Simulation summary

Pt-Pd-Zn compound PtPdZn2 in Pmmm
functional: PET-OMAD-S (machine-learned potential)
B_0: 168 GPa

lanthanum gold titanium oxide LaAuTi2O6 in P4/mmm
functional: MACE-MPA-0 (machine-learned potential)
remark: without LO-TO splitting
maximum zone-center phonon frequency (no LO-TO splitting): 685 cm-1

titanium oxide TiO2 in Fd-3m, (110) biaxial strain, ε = -0.75%
functional: GFN1-xTB (tight binding)
mean atomic volume: 21 A^3/atom
experiment: unstrained TiO2 (P42/mnm): volume = 10.41 Å³/atom (diffraction)

LaTiFe4Si4 in C2/m
functional: r²SCAN+rVV10
magnetization M: 0.4 Bohr magnetons per atom

yttrium aluminum nitride YAlN2 in R-3m
functional: GGA-PBEsol
mass per unit volume: 5.295 g/cm3
average distance from each atom to its closest neighbor: 2.201 Å
unit cell dimension a: 3.195 Å
lattice constant c: 15.32 Å
average Al-site bond length (6 nearest neighbors): 2.154 Å

In2Al3P2As3 in Cm, uniaxial [001] strain of +2.4%, laterally clamped
functional: GGA-PBE
total energy per atom referenced to zero strain: 5.408 meV/atom
uniaxial stress σ (positive in tension): 2.915 GPa

CdLaScO4 in I4mm
functional: CHGNet 0.3.0 (machine-learned potential)
remark: without LO-TO splitting
maximum zone-center phonon frequency (no LO-TO splitting): 725 cm-1

SnSi3C2Ge2 in Cm, uniaxially strained by -1% along [001]
functional: GGA-PBEsol
unit cell dimension a: 11.93 Å
unit cell dimension b: 3.592 Å
lattice constant c: 6.250 Å
mass per unit volume: 4.675 g/cm3
average distance from each atom to its closest neighbor: 2.066 Å
shortest center-to-vertex distance in the C coordination polyhedron: 1.868 Å